Ti3Mo3Al2C4 in P3m1; PET-OMat-S (machine-learned potential); bulk modulus: 179 GPa
Sr2ZrHfO6 in P4mm; MACE-MPA-0 (machine-learned potential); bulk modulus: 142 GPa
Hf2NbO6 in P-3m1; MACE-MPA-0 (machine-learned potential); bulk modulus: 272 GPa
zincblende zinc oxide; DFT-LDA; bulk modulus: 163 GPa [measured: ZnO (wurtzite, P63mc): bulk modulus = 142.6 GPa]
Rb4TiPtH12 in P-3m1; PET-MAD-S 1.6+D3(BJ) (machine-learned potential); bulk modulus: 18 GPa
Ru2RhCo in P2/m; MACE-MPA-0 (machine-learned potential); bulk modulus: 271 GPa
GaRu2Al in Fm-3m; PET-OMat-S (machine-learned potential); bulk modulus: 198 GPa
Ac2ZnSn in Fm-3m; MACE-MPA-0 (machine-learned potential); bulk modulus: 37 GPa
LaSc2S4Br in P4/mmm; DFT (r2SCAN); bulk modulus: 57 GPa
Al8P7As in Pmm2; MACE-MPA-0 (machine-learned potential); bulk modulus: 96 GPa
Ca3Al in Fm-3m; PET-MAD-S 1.6 (machine-learned potential); bulk modulus: 29 GPa
BaPd2PAs in P4mm; SevenNet-l3i5 (machine-learned potential); bulk modulus: 60 GPa
tantalum carbide in P63/mmc; RPBE; bulk modulus: 251 GPa [measured: TaC (rock salt, Fm-3m): bulk modulus = 283 GPa (single crystal, from measured single-crystal elastic constants)]
Hg5S2Se2Te in I-4m2; Stillinger-Weber (force field); bulk modulus: 54 GPa
Cd2Sc2AlGaO8 in Pm; MACE-MPA-0 (machine-learned potential); bulk modulus: 144 GPa
Ga2TeSe in P63mc; DFT-LDA; bulk modulus: 30 GPa
Hg6SSe5 in R3, on the lattice of Cd6SSe5; SevenNet-l3i5 (machine-learned potential); bulk modulus: 49 GPa
CsCl-type TaW; DFT (r2SCAN); bulk modulus: 257 GPa
stannous chloride in P-3m1; rVV10; bulk modulus: 20 GPa [measured: SnCl2 (Pnma): bulk modulus = 31 GPa]
Co3Cu4Al in P3m1; EAM (force field); bulk modulus: 102 GPa
RuCoNiSi6 in P3m1; PET-OMat-S (machine-learned potential); bulk modulus: 151 GPa
Li2Ge5 in P4/mbm; PET-OMAD-S (machine-learned potential); bulk modulus: 59 GPa
Sn2GeSiO8 in Pmmm; DFT (PBE); bulk modulus: 195 GPa
β-magnesium silicide; PET-OMAD-S (machine-learned potential); bulk modulus: 52 GPa [measured: bulk modulus = 55 GPa]